Simulation summary

r2SCAN+rVV10 gives ordered Rb<sub>0.8</sub>K<sub>1.2</sub>TlCl<sub>3</sub> in C2/m, no. 12 a calculated bandgap energy of 4.16 eV.

DFT-r2SCAN gives Hf3Si2 in P4/mbm a calculated bandgap energy of 0.00 eV.

DFT-HSE06 gives SnBeO<sub>3</sub> in R-3c, no. 167 a calculated bandgap energy of 4.53 eV.

DFT-r2SCAN predicts that Ca2Ag2BiAs in P21/m has a calculated bandgap energy of 0.00 eV.

DFT-HSE06 gives Mn2I3Br in P3m1 a calculated bandgap energy of 3.05 eV.

r2SCAN+rVV10 predicts that AlC<sub>2</sub>O<sub>3</sub> in C2/m, no. 12 has a calculated bandgap energy of 2.99 eV.

In experiments on Al2O3 (α, R-3c), the band gap is 8.8 eV (300 K). DFT-HSE06 predicts that CaIrO3-type Al<sub>2</sub>O<sub>3</sub> in Cmcm, no. 63 has a calculated bandgap energy of 6.49 eV.

DD-r2SCANH with spin-orbit coupling predicts that Pb<sub>2</sub>TeO<sub>5</sub> in C2/c, no. 15 has a calculated bandgap energy of 3.81 eV.

Measurements on YOF (R-3m) find a band gap of 7.2 eV (powder). DFT-HSE06 gives cubic YOF in F-43m a calculated bandgap energy of 7.55 eV.

GW (G0W0 from r2SCAN) gives Li6TiSi2O9 in Cmc21 (start: r²SCAN) a calculated bandgap energy of 7.29 eV.

r2SCAN+rVV10 predicts that Mg3ZrHg5 in P4/mmm has a calculated bandgap energy of 0.00 eV.

DFT-HSE06 predicts that Pb5Po3Se2 in R-3m has a calculated bandgap energy of 0.64 eV.

DFT-PBEsol predicts that Pt<sub>5</sub>PaSi in P4/mmm, no. 123 has a calculated bandgap energy of 0.00 eV.

r2SCAN+rVV10 predicts that RbFeS2 in Immm has a calculated bandgap energy of 1.29 eV.

DFT-HSE06 gives ZrCu<sub>4</sub>Te<sub>4</sub> in P-43m, no. 215 a calculated bandgap energy of 2.05 eV.

DFT-HSE06 gives potassium tetrabromozincate in P2₁/m a calculated bandgap energy of 4.96 eV.

DFT-HSE06 predicts that Li3ScGeO5 in P1 has a calculated bandgap energy of 5.79 eV.

DFT-HSE06 predicts that Au<sub>3</sub>RbS<sub>2</sub> in P-3m1, no. 164 has a calculated bandgap energy of 2.35 eV.

DFT-r2SCAN gives UCo<sub>2</sub>O<sub>6</sub> in P4<sub>2</sub>/mnm, no. 136 (spin polarization neglected) a calculated bandgap energy of 0.98 eV.

In the lab, ZrSeS (P-3m1) shows a band gap of 1.46 eV (single crystal, n-type, approximate). DFT-HSE06 predicts that ZrSeS in P2<sub>1</sub>/m, no. 11 has a calculated bandgap energy of 1.29 eV.

an optimally tuned hybrid with spin-orbit coupling predicts that AlAsO<sub>4</sub> in Cmmm, no. 65 has a calculated bandgap energy of 4.55 eV.

r2SCAN+rVV10 predicts that K₂ZnSiSe₄ in I4̄ has a calculated bandgap energy of 2.82 eV.

In experiments on InLiTe2 (tetragonal, I-42d), the band gap is 1.5 eV (direct). DFT-HSE06 gives InLiTe<sub>2</sub> in R-3m, no. 166 a calculated bandgap energy of 0.22 eV.

DFT-HSE06 gives InLiPo<sub>2</sub> in I-42d, no. 122 a calculated bandgap energy of 1.28 eV.